{"compound": "Sr3Mg2In9", "space_group": "#12", "system": "silicon at the indium position (SiIn) (8-fold site), 1/18 substitution", "method": "SG4", "ΔE_sub [eV]": 0.74}
{"compound": "Hf2ZrO", "space_group": "#52", "system": "(100) face, 8.3-Å-thick slab", "method": "SevenNet-l3i5 (machine-learned potential)", "surface energy [J/m2]": 1.21}
{"compound": "Sb3AsN4O4", "space_group": "P1", "method": "PBEsol", "bulk modulus K [GPa]": 23}
{"compound": "NiSi", "space_group": "C2/m", "measured": "NiSi (Pnma): band gap = 0 eV (a metal, no gap)", "method": "PBEsol", "calculated VBM–CBM gap [eV]": 0.00}
{"compound": "KGeF3", "system": "(100) film, approximately 14 Å thick, indexed in the ordered unit cell, with Na on the outermost K sites", "method": "HISS", "E_vac − E_VBM [eV]": 6.99}
{"compound": "Ni3In", "space_group": "#194", "system": "titanium at the indium position (TiIn), 1/6 substitution", "method": "PBEsol", "length of lattice vector a [Å]": 5.222, "unit-cell parameter c [Å]": 4.163, "average distance from the dopant site to its 12 nearest neighbors [Å]": 2.564, "atomic volume change ΔΩ/Ω_0 [%]": -1.692}
{"compound": "InGaAsSb", "space_group": "#8", "system": "neutral indium-on-gallium antisite defect (InGa) (site 1 of 3), 36-atom cell, chemical potentials of the pure elements", "method": "r2SCAN", "E_form [eV]": 0.06}
{"compound": "Ba2HfOS3", "space_group": "#71", "method": "r2SCAN+D3(BJ)", "hole conductivity effective mass (directional harmonic mean) [m_0]": 0.657}
{"compound": "ScAl2Si", "space_group": "#119", "system": "neutral aluminum vacancy (VAl) (site 2 of 2), 36-atom cell, chemical potentials of the pure elements", "method": "r2SCAN", "remark": "doubtful", "E_form [eV]": 1.87}
{"compound": "Ba2PtSi", "space_group": "#160", "system": "neutral platinum vacancy (VPt), 28-site supercell", "method": "HSE06", "density of electronic states g(E) within roughly 0.4 eV on either side of the Fermi level [states/eV per atom]": 0.596}
{"compound": "SrMgAu5", "space_group": "#119", "system": "(100) face, 10.7-Å-thick slab", "method": "HSE06", "calculated VBM–CBM gap [eV]": 0.00}
{"compound": "TaNb8", "system": "(100) film, about 10 Å thick", "method": "HSE06", "WF [eV]": 3.55}